First-principles data

ordered ScP<sub>0.5</sub>As<sub>0.5</sub> [R-3m], (11-20) surface, 3.8 Å thin film
functional: r2SCAN meta-GGA
ionization potential: 4.91 eV

AgIn<sub>2</sub>Sc<sub>3</sub> [P4/mmm]
functional: rMS-RPBEl
electronic density of states near the Fermi level (within about 0.2 eV): 0.726 states/eV per atom

Al<sub>5</sub>Cu<sub>4</sub>Ru [Cm], neutral copper monovacancy (next to 6 Al, 3 Cu and 1 Ru), 30 atoms per supercell
functional: optB88-vdW
electronic density of states near the Fermi level (within about 0.4 eV): 0.355 states/eV per atom

Pb3Zn2S5 [Cm]
functional: r2SCAN meta-GGA
unit-cell edge length a: 6.916 angstrom
length of lattice vector b: 3.993 angstrom
lattice constant c: 17.95 angstrom

N<sub>7</sub>Nb<sub>2</sub>Ta<sub>3</sub>V<sub>2</sub> [P3m1], bismuth substituting for tantalum (site 3 of 3), 16.7% Bi-doped
functional: r2SCAN meta-GGA
unit-cell edge length a: 2.923 angstrom
lattice constant c: 20.04 angstrom
avg. dopant–NN distance (6 neighbors): 2.665 angstrom
relative variation of the volume per atom: 3.714 %

ZrPtNi2Pd2 [Imm2]
functional: HISS
volume: 14.3 A^3/atom

Mg3Zn3Se4Te2 [P3m1], Bi substituting for Te (site 1 of 2), 1 in 6
functional: HSE06 hybrid DFT
calculated energy gap between occupied and unoccupied states: 0.000 eV

HfPtS3Se, P substituting for Se in a sheet, 16.7% P
functional: r2SCAN meta-GGA
total spin moment per cell: 1 μ_B
largest on-site spin moment: 0.413 μ_B

FI<sub>2</sub>La [P6<sub>3</sub>/mmc], free-standing 2D crystal, 4-layer-thick film
functional: TASK
electron affinity χ: 3.19 eV

BiIn<sub>3</sub>Mg<sub>12</sub> [P4/mmm], neutral bismuth on the magnesium site (site 5 of 5), pure-element reservoirs, 32-atom supercell
functional: PET-OMAD-S (machine-learned potential)
energy of formation: 0.13 eV

B<sub>4</sub>Mn<sub>2</sub>Mo [Immm], neutral boron monovacancy (9-fold site), pure-element reservoirs, 35-atom supercell
functional: GGA-PBEsol
energy of formation: 1.69 eV

C<sub>5</sub>Hf<sub>2</sub>Ti<sub>6</sub> [Cm], neutral hafnium monovacancy (3-fold site), pure-element reservoirs, 26-atom supercell
functional: PET-OMAD-S (machine-learned potential)
energy of formation: 3.77 eV

CdPbSnTe<sub>3</sub> [Imm2], (100) surface, 6.6 Å thin film
functional: vdW-DF2
work function φ: 4.85 eV

anti-CdCl2-type diyttrium carbide, (10-11) surface, 9.1 Å thin film
functional: r2SCAN meta-GGA
work function φ: 2.88 eV
measured: Y2C (R-3m): work function 2.9 eV (polycrystal, photoelectron spectroscopy)

NbSn<sub>5</sub> [Pmma], tantalum substituting for niobium, sublattice concentration 1/4
functional: r²SCAN+SOC
remark: doubtful: it includes the strain energy of another functional's geometry
energy of substitution: 0.53 eV

In3AlAs4 [I-42m]
functional: HSE06 hybrid DFT
calculated maximum bandgap in the neighbourhood of the Fermi energy: 0.961 eV
calculated energy gap between occupied and unoccupied states: 0.961 eV